First-principles data

With PET-OMat-S (machine-learned potential), we obtain for intermetallic Zr8Co2IrPt (P422) (1/1 superlattice) an E_form of -0.5 eV/atom.
Calculations on Mo2CrTiC2N2 (P-3m1) (2/2 superlattice) with r2SCAN-L yield a magnetic moment per atom of 0.1 Bohr magnetons per atom.
With r2SCAN+rVV10, we obtain for MnSeS (P3m1) (1/1 superlattice) an average volume per atom of 19 Å³ per atom.
With hybrid DFT (HSE06), we obtain for anti-CdI2-type Ta2C an average volume per atom of 14 Å³ per atom. Experimentally, it has a volume of 13.77 Å³/atom (293 K, diffraction).
Calculations on titanium arsenide (Ti2As) (I4/mmm) with PET-OMAD-S (machine-learned potential) yield an E_form of -0.9 eV/atom.
With DFT (PBEsol), we obtain for intermetallic Ta2Rh2CuAu (P4mm) (2/2 superlattice) a density of states within about 0.4 eV of the Fermi energy of 0.613 states/eV per atom.
Calculations on Cu2C2N2SeS (Pc) (2/2 superlattice) with DFT (PBEsol) yield a Debye characteristic temperature from elastic data of 282.6 K.
With DD-r2SCANH, we obtain for zinc-blende GaN (F-43m) a theoretical bandgap energy of 3.3 eV. Measurements on it find a band gap of 3.3 eV (zincblende, 0 K).